At the LDA (VWN) level, HgGeBi2 [P3m1] shows an electronic DOS in a window of about ±0.2 eV centered on the Fermi energy of 0.492 states/eV per atom and a mean Fermi velocity ⟨v_F⟩ of 4.335 10⁵ m/s.
At the r2SCAN meta-GGA level, HgSnSTe [P4/mmm, tetragonal] (P = 1.5 GPa) shows an electronic DOS in a window of about ±0.2 eV centered on the Fermi energy of 0.364 states/eV per atom.
At the r2SCAN meta-GGA level, ordered PtGe0.5Si0.5 [Pmc21, orthorhombic] (+2% (001) biaxial strain) shows an electronic DOS in a window of about ±0.2 eV centered on the Fermi energy of 0.234 states/eV per atom.
According to TPSS, PtAl [P3m1, trigonal] has an electronic DOS in a window of about ±0.2 eV centered on the Fermi energy of 0.382 states/eV per atom.
According to BLYP, IrAu [Pm-3m, cubic] has an electronic DOS in a window of about ±0.2 eV centered on the Fermi energy of 1.840 states/eV per atom and a maximum spin magnetic moment on a single atom of 0.000 μB.
According to GGA-PBEsol, ordered Cd0.5Hg0.5S [R-3m, rhombohedral] has an electronic DOS in a window of about ±0.2 eV centered on the Fermi energy of 0.295 states/eV per atom and a mean Fermi velocity ⟨v_F⟩ of 4.351 10⁵ m/s.
According to GGA-PBEsol, In [Im-3m] has an electronic DOS in a window of about ±0.2 eV centered on the Fermi energy of 0.463 states/eV per atom, a mean Fermi velocity ⟨v_F⟩ of 15.01 10⁵ m/s, a c11 of 41.00 GPa, a c12 of 43.46 GPa and a c44 of 10.57 GPa.
According to PBE+D3(BJ), CaZn2 [P6/mmm, hexagonal] (+1% (0001) biaxial strain) has an electronic DOS in a window of about ±0.2 eV centered on the Fermi energy of 0.666 states/eV per atom and a mean Fermi velocity ⟨v_F⟩ of 5.889 10⁵ m/s.
According to GGA-PBEsol, MnCo [P-6m2, hexagonal] (with the lattice vectors of TiCo) has an electronic DOS in a window of about ±0.2 eV centered on the Fermi energy of 1.326 states/eV per atom, a mean Fermi velocity ⟨v_F⟩ of 2.412 10⁵ m/s, a spin polarisation of the electronic states near the Fermi level of 7.19 % and a maximum spin magnetic moment on a single atom of 3.103 μB.
At the GGA-PBEsol level, ZrMoN2 [R-3m] shows an electronic DOS in a window of about ±0.2 eV centered on the Fermi energy of 0.525 states/eV per atom and a mean Fermi velocity ⟨v_F⟩ of 4.951 10⁵ m/s.
According to BLYP, BaYMn2O5 [P4/mmm, tetragonal] (uniaxial strain ∥ [001]: -2.4%) (remark: not the ground state) has an electronic DOS in a window of about ±0.2 eV centered on the Fermi energy of 0.303 states/eV per atom, a spin polarisation of the electronic states near the Fermi level of -2.38 % and a maximum spin magnetic moment on a single atom of 3.319 μB. In the lab, unstrained BaYMn2O5 (P4/nmm) shows an ordered moment of 2.91 μB (for Mn, powder neutron diffraction).
At the DFT-LDA level, CoIr2 [P-3m1, trigonal] (+3% (0001) biaxial strain) shows an electronic DOS in a window of about ±0.2 eV centered on the Fermi energy of 1.196 states/eV per atom, a mean Fermi velocity ⟨v_F⟩ of 4.331 10⁵ m/s, a spin polarisation of the electronic states near the Fermi level of -17.16 % and a maximum spin magnetic moment on a single atom of 1.372 μB.